Compound  Space group  System  Functional  Calculated band gap [eV]  expt.
SnSi2  I4/mmm  -  MS2  0.00  -
alpha-quartz BeF2  P3121  -  r2SCAN  9.26  -
InGa2Al2As5  Cm  (001) in-plane biaxial strain of +2%  HSE06@PBE  1.23  -
LaSc4InN6  C2/m  -  LDA  0.82  -
BiSbTe3  -  freestanding sheet, biaxial in-plane strain ε = +1.6%  HSE06@PBE  1.09  -
CaCu5-type LaCu5  P6/mmm  -  LDA  0.00  band gap = 0 eV (Haucke compound, a metal, no gap)
cadmium thiogallate  Fd-3m  -  HSE06@PBE  2.34  CdGa2S4 (I-4): band gap = 3.44 eV
CsI  Fm-3m  +3% biaxial strain in the (001) plane  PBE+D3(BJ)  3.80  unstrained CsI (Pm-3m): band gap = 6.2 eV